Within HSEsol, rock-salt cadmium monosulfide [Fm3̄m] is found to have a volume of 19.6 Å³/atom. Experimentally, CdS (F-43m) has a volume of 24.81 Å³/atom (diffraction). Within r2SCAN+U, Y2W3O12 [C2/c] is found to have a volume of 13.5 Å³/atom. Within r2SCAN+rVV10, orthorhombic Cs₂MgS₃ [Pbcm] is found to have a volume of 31.7 Å³/atom. Within r2SCAN+rVV10, tetragonal KLaTe₂ [I4/mcm] is found to have a volume of 35.7 Å³/atom. Experimentally, KLaTe2 (R-3m) has a volume of 38.36 Å³/atom (diffraction). B17AsN18 [P3m1] was studied in HSE06+D3, where its volume equals 10.3 Å³/atom. Within r2SCAN meta-GGA, Fe6GaSb3 [P4/mmm] is found to have a volume of 16.7 Å³/atom. Cu15Mg8GaSi8Se24S8 [P1] was studied in r2SCANh, where its volume equals 21.2 Å³/atom. orthorhombic AuO₄Re [Cmcm] was studied in r2SCAN meta-GGA, where its volume equals 16.9 Å³/atom. Ho2Ni2Pb [Cmmm] was studied in r2SCAN meta-GGA, where its volume equals 20.3 Å³/atom. Within PBE0, beta-YPS [C2/m] is found to have a volume of 13.0 Å³/atom. Experimentally, it has a volume of 12.91 Å³/atom (100 K, diffraction). Within r2SCAN meta-GGA, rhombohedral ordered Hf₀.₅Ti₀.₅O₂ [R3] is found to have a volume of 11.9 Å³/atom. Within r2SCAN meta-GGA, tetragonal Pt₄ScZn₃ [P4/mmm] is found to have a volume of 14.9 Å³/atom.